Computed values

When a (110) slab of TaZn₄Zr₅ (space group P4/mmm) (film thickness 4.7 Å) is calculated with r2SCAN (remark: doubtful), the D(E) averaged from about 0.2 eV below to about 0.2 eV above E_F is 1.174 states/eV per atom. When Nᵢ[0] in In₃Ti₅ (space group P6₃/mcm) (32-atom supercell, In-rich conditions) is calculated with PET-OMat-S (machine-learned potential), the E_f is -4.31 eV. When V_As[0] in As₂Ni₄Sc (space group P4₂/mnm) (relative to the pure elements, supercell of 28 atoms) is calculated with PBEsol, the E_f is 3.02 eV. We ran PBEsol on Pb substituting for Al (next to 2 N) in Ga3Al2N2As3 (space group Cm) (1 in 8) and found that its calculated occupied-unoccupied gap is 0.000 eV. We ran r²SCAN+SOC on V_Te[0] (site 1 of 2) in Hf₃SSe₃Te₂ (space group P3m1) (36-atom supercell) and found that its D(E) averaged from about 0.4 eV below to about 0.4 eV above E_F is 0.256 states/eV per atom. We ran HSE06 on a (100) slab of AuBaNiSn₂ (space group P4/nmm) (film thickness 7.0 Å) (remark: doubtful: it includes the strain energy of another functional's geometry) and found that its surface energy per unit area is 0.73 J m-2. When AuRbS₂Se (space group C2/c) is calculated with PET-MAD-S 1.6+D3(BJ) (machine-learned potential), the lowest optical phonon frequency at Γ (imaginary shown as negative) is 12.30 cm^-1. We ran HSEsol on a film, in (112̄0) orientation, of GeMoRu (around 8 Å in thickness, indices relative to the ordered structure's axes) and found that its electron work function is 4.67 eV. When Br_Te (site 2 of 5) in Pt₄Se₅Te₅Ti (space group P3m1) (on 1 of 15 sublattice sites) is calculated with LDA, the D(E) averaged from about 0.4 eV below to about 0.4 eV above E_F is 0.433 states/eV per atom, the net spin magnetic moment per cell is 0.007 Bohr magnetons and the largest local magnetic moment (spin contribution) is 0.001 Bohr magnetons. We ran PBEsol on Co_Ir in Al₄Cu₂IrNi (space group Cmm2) (on 1 of 4 sublattice sites) and found that its D(E) averaged from about 0.4 eV below to about 0.4 eV above E_F is 0.293 states/eV per atom. We ran PBEsol on the (100) surface of HfSbTe (space group Immm) (5.8 Å film) (remark: doubtful) and found that its D(E) averaged from about 0.2 eV below to about 0.2 eV above E_F is 0.411 states/eV per atom. When BaBi₂O₄ (space group R3̄m) is calculated with TASK, the electron effective mass m* is 1.88 m_e. When the (110) surface of La4YAu5 (space group P4/mmm) (5.2 Å film) is calculated with r2SCAN, the electron work function is 2.86 eV. When a (010) film of MgCdZn3Te5 (about 9 Å thick (on the ordered crystal's own axes), with O for the outermost Te) is calculated with HSE06, the EA is 3.74 eV. We ran r²SCAN+SOC on V_Sc[0] (next to 2 As, 1 Ge and 3 Te) in AsGeSc₄Te₂ (space group P2/m) (relative to the pure elements, supercell of 32 atoms) (remark: doubtful: it includes the strain energy of another functional's geometry) and found that its E_f is 2.72 eV. We ran PBEsol on Pb4SSe3 (space group C2/m) and found that its Hill-averaged shear modulus G_H is 30.71 GPa, its Hill-averaged Young's modulus is 77.69 GPa, its polycrystalline Poisson's ratio ν (Hill average) is 0.265, its v_L (polycrystal) is 3.418 km/s and its polycrystalline shear wave velocity is 1.933 km/s. When Cr3MoC2 (space group Fmm2) is calculated with LAK (remark: doubtful: it includes the strain energy of another functional's geometry), the mixing energy relative to Cr₂C and Mo₂C in the I4/mcm structure is 59.12 meV per atom. When a (100) slab of Co₃Fe₅ (space group I4/mmm) (film thickness 7.9 Å) is calculated with HSE06, the calculated band gap E_g is 0.00 eV. We ran r2SCAN on CaTaPd6 (space group P4/mmm) (remark: doubtful) and found that its D(E) averaged from about 0.4 eV below to about 0.4 eV above E_F is 0.248 states/eV per atom. We ran HSE06 on Si_As in AlAs₂Ga₃P₂ (space group Amm2) (on 1 of 8 sublattice sites) and found that its substitution energy is 2.16 eV. When the (001) surface of Ni2PtF8 (space group C2/m) (8.3 Å film) is calculated with HISS (remark: not the ground state), the magnetization M is 0.36 Bohr magnetons per atom. When Cu₄MnTe₄ (space group I4̄2m) is calculated with PBEsol (remark: without LO-TO splitting), the highest optical phonon frequency at Γ is 215 cm^-1. We ran PBEsol on V_W[0] in Fe₉ScW₂ (space group R3̄m) (relative to the pure elements, supercell of 36 atoms) and found that its E_f is 3.41 eV. We ran PBEsol on Ag₂AuRbSe₂ (space group C2/m) and found that its total (electronic + ionic) dielectric constant is 8.9. We ran r²SCAN+rVV10 on AlCu₂Ni₃ (space group P3̄m1) and found that its D(E) averaged from about 0.4 eV below to about 0.4 eV above E_F is 0.805 states/eV per atom. When a (001) film of NiCu (about 12 Å thick, with Ag for the outermost Cu) is calculated with PBEsol, the D(E) averaged from about 0.2 eV below to about 0.2 eV above E_F is 1.322 states/eV per atom, the near-E_F spin polarization is -53.53 % and the largest local magnetic moment (spin contribution) is 0.418 Bohr magnetons. When a (100) slab of Cl₂Cs₂F₄Rh (space group I4/mmm) (film thickness 6.9 Å) is calculated with SevenNet-l3i5 (machine-learned potential), the surface energy per unit area is 0.12 J m-2. When BaSr₄Zn (space group P4/mmm) is calculated with r²SCAN-L (remark: doubtful: it includes the strain energy of another functional's geometry), the formation energy is -0.04 eV per atom. When V_Bi[0] (site 3 of 3) in Bi₃SbSc₂Te₉ (space group P1) (30-atom supercell) is calculated with HSE06+D3(BJ), the calculated largest energy gap near the Fermi level is 1.312 eV, the calculated occupied-unoccupied gap is 0.000 eV and the largest local magnetic moment (spin contribution) is 0.257 Bohr magnetons. We ran MACE-MPA-0 (machine-learned potential) on NiRuSi₂Ta₂ (space group R3m) and found that its lowest optical phonon frequency at Γ (imaginary shown as negative) is 83.03 cm^-1. When a neutral Mg-on-Zn antisite (site 1 of 3) in MgZn3SSe3 (space group Cm) (32-atom cell, from the pure elements) is calculated with PBEsol, the E_f is -1.07 eV. We ran LDA on stishovite (silicon(IV) oxide) (space group P4₂/mnm) and found that its cell volume per atom is 7.7 Å3/atom. Experimentally, it has a volume of 7.75 Å³/atom (diffraction).